Calculations on NiCu5Sn2 (Pmm2) with LDA yield a near-Fermi-level density of states (DOS, window half-width ≈ 0.2 eV) of 0.345 states/eV per atom. Experimentally, Cu3Sn (Cmcm) has a volume of 14.29 Å³/atom (293 K, diffraction). Calculations on Cu3Sn (P63/mmc) with r²SCAN yield a mean atomic volume of 14.1 Å³/atom. With PET-OMAD-S (machine-learned potential), we obtain for Mg2ZnBN3 (I4/mmm) a mean atomic volume of 10.5 Å³/atom. With r²SCAN, we obtain for RbKCl2F12 (R-3) (-2% biaxial strain in the (11-20) plane) (remark: doubtful) an average electron effective mass of 3.02 m0. With GGA-PBEsol, we obtain for BaSrAl4Ge4 (Cmmm) (+4.5% shear strain between [100] and [001]) a near-Fermi-level density of states (DOS, window half-width ≈ 0.2 eV) of 0.213 states/eV per atom and a τ of 1.108 GPa. With LAK, we obtain for HgSnBi2 (P4/mmm) (remark: doubtful) a near-Fermi-level density of states (DOS, window half-width ≈ 0.2 eV) of 0.476 states/eV per atom and an average vF of 8.287 10⁵ m/s. With MACE-MPA-0 (machine-learned potential), we obtain for La4Ag2PbGa (R-3m) (+2.4% uniaxial strain along [11-20]) a mean atomic volume of 29.1 Å³/atom. With HSE, we obtain for Co2Ag (I4/mmm) a total magnetic moment per atom of 1.30 μB per atom. With optPBE-vdW, we obtain for Ta2WAl (P4/mmm) (remark: without LO-TO splitting) a highest optical phonon frequency at Γ of 293 cm⁻¹. Calculations on FePdCu2 (I-4m2) (spins up-up-down) with LDA yield a near-Fermi-level density of states (DOS, window half-width ≈ 0.4 eV) of 0.837 states/eV per atom, a spin polarisation of the electronic states near the Fermi level of -19.08 %, a largest on-site spin moment of 2.777 μB and an energy difference E − E(ferromagnetic start) of 66.09 meV per Fe atom. With HISS+SOC, we obtain for PtWSe4 (C2/m) a calculated energy band gap of 0.00 eV. Calculations on InRhCo2C (P4/mmm) with mBEEF (remark: doubtful: a missing or small moment may come from starting with too little spin, or none) yield a near-Fermi-level density of states (DOS, window half-width ≈ 0.2 eV) of 0.498 states/eV per atom.